Calculated properties

When SrTiH4 (R-3m) (at 8 GPa) is calculated with PET-MAD-S 1.6 (machine-learned potential), the frequency of the lowest Γ-point optical mode (negative values denote imaginary frequencies) is 152.7 1/cm. We ran DFT-PBEsol on CaIn5O8 (F-43m) (at 15 GPa) and found that its average DOS within approximately ±0.4 eV of the Fermi level is 0.080 states/eV per atom. When NaSr2Pb2B3N6 (Fmmm) is calculated with hybrid DFT (HSE06), the calculated band gap is 1.4 eV. We ran DFT (LDA) on PtVMoS6 (Cm) (at 2 GPa) and found that its average DOS within approximately ±0.2 eV of the Fermi level is 0.334 states/eV per atom. We ran PBEsol+DMFT on MoPtPdCu (F-43m) and found that its largest screened d-shell local moment in the paramagnetic phase is 0.441 μ_B, its largest equal-time local magnetic moment of any d shell is 1.885 μ_B and its quasiparticle mass enhancement 1/Z is 1.224. When Cu2CdGeS3Se (Cm) is calculated with DFT-PBEsol, the frequency of the lowest Γ-point optical mode (negative values denote imaginary frequencies) is 54.24 1/cm. We ran PET-OMAD-S (machine-learned potential) on Pb2SnZnS4 (Pm) (remark: without LO-TO splitting) and found that its maximum zone-center phonon frequency (no LO-TO splitting) is 306 1/cm. When Ba2OPo (P4/nmm) is calculated with DFT (r2SCAN), the C13 is 13.01 GPa, the C33 is 68.40 GPa, the C44 is 10.66 GPa, the Poisson's ratio (Voigt–Reuss–Hill average) is 0.298, the polycrystalline longitudinal elastic wave velocity v_l is 3.084 km s⁻¹ and the S-wave velocity of the polycrystalline material is 1.654 km s⁻¹. We ran DFT (r2SCAN) on Tm2O2Se (P-3m1) (lattice parameters set to Tm2O2S values) and found that its net spin moment is 0.8 μB/atom. We ran MACE-MPA-0 (machine-learned potential) on LiSe (P6_3/mmc) and found that its C44 is 5.84 GPa and its Poisson's ratio (Voigt–Reuss–Hill average) is 0.345. We ran DFT (r2SCAN) on ZrAl3-type Pd3In (I4/mmm) and found that its cell parameter a is 4.089 Å, its c lattice constant is 15.36 Å, its density ρ is 11.23 g/cm^3, its average nearest-neighbor distance is 2.799 Å, its shortest In–X distance (X in the first shell) is 2.805 Å and its longest In–X distance (X = first-shell neighbor) is 2.891 Å. When C10H22Cl4Se2Sn (C2/c) (at 0.5 GPa) is calculated with TM (remark: doubtful), the electron effective mass is 5.63 m_0. We ran DFT-PBEsol on Cu2Al3 (P-3m1) ((10-10) biaxial strain, ε = +0.8%) and found that its average DOS within approximately ±0.2 eV of the Fermi level is 0.271 states/eV per atom, its E(ε) − E(0) is 1.013 meV per atom and its average of the two in-plane principal stresses (tension taken as positive) is 1.534 GPa. When TaFeNi2 (Amm2) is calculated with BEEF-vdW, the calculated band gap is 0.0 eV. We ran hybrid DFT (HSE06) on Hf2InTe4 (P2/m) (+3% uniaxial strain along [010]) and found that its average volume per atom is 34 A^3/atom. When Y4BSeS2 (Imma) (Imma ordered phase, 46% dissimilar pairs) is calculated with HISS (remark: doubtful: it includes the strain energy of another functional's geometry), the energy difference ΔE with respect to the Cmmm ordered configuration is 47.75 meV per atom. When Cu3AsS4 (P-43m) ((001) biaxial strain, ε = -0.8%) is calculated with BEEF-vdW, the average volume per atom is 19 A^3/atom. Measurements on unstrained Cu3AsS4 (Pmn21) find a volume of 18.37 Å³/atom (diffraction). When Ir2Pd2CoNi3Si4 (Fmm2) (shear strain of +0.75% between the [010] and [100] directions) is calculated with SevenNet-l3i5 (machine-learned potential), the E(ε) − E(0) is 0.212 meV per atom and the σ_shear is 0.701 GPa. When Rb3TaTe4 (I-43m) is calculated with HSE03, the calculated band gap is 1.9 eV. We ran DFT-PBEsol on Pb2TeSe (P4/mmm) (remark: doubtful) and found that its ⟨v_F⟩ is 4.268 10⁵ m/s. When HfGeSeTe3 (Cmc2_1) (at 6 GPa) is calculated with revPBE0, the calculated lowest direct bandgap is 1.108 eV. When FeNbF6 (Fm-3m) (spins ferromagnetic) is calculated with DFT-PBEsol, the C12 is 37.20 GPa, the C44 is 13.35 GPa, the Poisson's ratio (Voigt–Reuss–Hill average) is 0.350, the polycrystalline longitudinal elastic wave velocity v_l is 5.945 km s⁻¹, the S-wave velocity of the polycrystalline material is 2.853 km s⁻¹ and the Debye temperature Θ_D from the average sound velocity is 379.5 K. When In6AlSb7 (R3m) (ε_[1-100] = -0.75%, uniaxial) is calculated with DFT (r2SCAN), the cell parameter a is 4.577 Å, the c lattice constant is 78.91 Å, the density ρ is 5.429 g/cm^3, the average nearest-neighbor distance is 2.794 Å, the shortest In–X distance (X in the first shell) is 2.818 Å and the longest In–X distance (X = first-shell neighbor) is 2.847 Å. We ran DFT-PBEsol on Ba4TaNbO9 (P3c1) and found that its orientationally averaged effective hole mass (harmonic average) is 2.892 m_0.